KLaRu2O6 (P4/mmm) by PBEsol (remark: doubtful) => magnetic moment per atom 0.07 Bohr magnetons per atom
monoclinic InN4ScY2 (No. 12), +2.4% axial strain along [001] at fixed cross-section by PBEsol => E_strain 7.372 meV per atom, uniaxial stress (tension positive) 7.371 GPa
monoclinic Cd3SeTe2 (No. 5), ε_biax = +3% in the (001) plane by bond-order (force field) (remark: doubtful: it relaxed to a cell whose proportions differ from the given one's by over 8%) => volume per atom 29.3 Å³/atom
monoclinic CrCuF9Sr2 (No. 4) by PBE+U => magnetic moment per atom 0.15 Bohr magnetons per atom
hexagonal Cl2Pb (No. 186) by RPBE => calculated band gap 3.13 eV [observed: Cl2Pb (Pnma): band gap = 4.86 eV (probably a direct gap, at an unstated temperature, from optical spectra, on microcrystals embedded in NaCl)]
hexagonal CuNi (No. 187) by SevenNet-0 (machine-learned potential) => volume per atom 11.2 Å³/atom
monoclinic GeSSnTe (No. 8), -1% uniaxial strain parallel to [010] by PBE => maximum distance from S to its first-shell neighbors 2.742 Å, mean ε_trans 0.334 %
Ga3AlO6 (Cm), +1.5% uniaxial strain along [001] by LDA => volume per atom 10.3 Å³/atom
CdCl2 (R-3m), -1.5% biaxial strain in the (0001) plane by rev-vdW-DF2 (remark: without LO-TO splitting) => top zone-centre optical mode 228 cm-1
monoclinic AlGa2InO6 (No. 8), +2.4% uniaxial strain parallel to [100] by r2SCAN => a-axis length 11.71 Å, b 3.047 Å, length of lattice vector c 6.276 Å, volumetric mass density 5.823 g/cc, mean nearest-neighbour (NN) spacing 1.888 Å, shortest In–neighbor distance in the first coordination shell 2.004 Å
monoclinic Hg2Pb2SeTe3 (No. 6), lattice parameters set to Cd2Hg2SeTe3 values by PBEsol => mean nearest-neighbour (NN) spacing 2.850 Å, mean bond length between the Pb site and its 4 nearest neighbours 3.063 Å
monoclinic NbSe5Ta (No. 8), -3% uniaxial strain parallel to [001] by HSE06@PBE => calculated band gap 0.99 eV